Calculations on Mg2PtGe [P63/mmc] with r2SCAN meta-GGA yield an average Bader charge of Mg of 1.57 e, an average Bader charge of Pt of -2.80 e and an average Bader charge of Ge of -0.33 e.
With HSE06 hybrid DFT, we obtain for Ag2Te [P4212] a calculated minimum direct energy gap of 0.44 eV and a bandgap calculated with spin–orbit coupling (SOC) of 0.00 eV. As measured, Ag2Te (P21/c) has a band gap of 0.06 eV.
Calculations on Yb3TaO6 [C2/m] with r2SCAN meta-GGA yield a plasma energy of 0.38 eV, a √⟨v_F²⟩ of 0.22 ×10⁵ m/s, a ρ·λ of 84.8 ×10⁻¹⁶ Ω m², a minimum plasma energy ħω_p of 0.27 eV, a max. plasma freq. of 0.51 eV and a best-axis ρλ of 51.9 ×10⁻¹⁶ Ω m².
With r2SCAN+rVV10, we obtain for C14H14N2O4Zn [P-1] a zz component of the Zn electric-field-gradient tensor in its principal axis system of 3.97 ×10²¹ V/m², an asymmetry parameter η of the Zn EFG tensor of 0.34, a magnitude of the Zn quadrupole coupling constant of 11.7 MHz and a highest NQR transition frequency for Zn of 3.44 MHz.
Calculations on ZrNbMo [I4mm] with r2SCAN meta-GGA yield a dNN(Nb–Mo) of 2.72 Å and a dNN(Zr–Mo) of 2.92 Å.
Calculations on CsNaNpBr6 [P-31c] with r2SCAN+U yield a valence band edge splitting ΔEv between spin channels of 0.20 eV and an absolute difference between majority- and minority-spin CBM energies of 0.78 eV.
With r2SCAN+rVV10, we obtain for Ba2Pt3AuSb4 [P-4m2] a formation energy from the elements of -0.85 eV atom⁻¹.
Calculations on Chevrel phase NpMo6Se8 [R-3] with r2SCAN meta-GGA yield a magnetic moment of 0.00 Bohr magnetons per atom.
Calculations on Dy2Tl [Pmmn] with r2SCAN meta-GGA yield an occupation n_5d per Dy atom of 2.0, an occupied Dy 5d band center relative to the Fermi level of -1.51 eV, an occupation n_6s per Tl atom of 1.3, an occupied Tl 6s band center relative to the Fermi level of -7.01 eV, an occupation n_6p per Tl atom of 2.5 and an occupied Tl 6p band center relative to the Fermi level of -1.75 eV.
With r2SCAN meta-GGA, we obtain for Ca2Pd2Pt2As3 [I-4m2] a L* (CIELAB colour) of 73, an a* of 3, a yellowness (b*) of 2 and a metric chroma C*ab of 3.
Calculations on Ba2CuIr3O12 [P-1] with r2SCAN+U yield a total spin moment (SOC included) of 0.19 μB per formula unit.
Calculations on Pr3Cu4Sn4 [Immm] with r2SCAN meta-GGA yield an occupation n_5d per Pr atom of 2.3, an occupied Pr 5d band center relative to the Fermi level of -2.15 eV, an occupation n_3d per Cu atom of 9.7, an occupied Cu 3d band center relative to the Fermi level of -2.87 eV, an occupation n_5s per Sn atom of 1.4 and an occupied Sn 5s band center relative to the Fermi level of -7.56 eV.
Calculations on Tl2ScIO8 [Cmmm] with r2SCAN with spin–orbit coupling yield a SOC-corrected r2SCAN band gap of 0.76 eV.
With r2SCAN shifted to the HSE06 gap, we obtain for Ca3Al2Ge3O12 [Ia-3d] a long-wavelength index of refraction of 1.77, a high-frequency dielectric constant of 3.15, a real part of the complex refractive index at 589 nm of 1.79, an Abbe no. of 58, a direct-transition absorption onset at α = 1 × 10⁴ cm⁻¹ of 5.76 eV and a calculated offset of the absorption onset above the band gap of 0.08 eV. Experiment gives it a refractive index of 1.787 (powder, at 589 nm, grain immersion in white light).
Calculations on Ca2TaWO6 [P2_1/m] with HSE06 hybrid DFT yield a calculated bandgap of 1.65 eV.
With r2SCAN meta-GGA, we obtain for YSc2Cu4Ge2Si2 [Immm] a resistivity–mean free path product along the worst axis of 49.1 ×10⁻¹⁶ Ω m².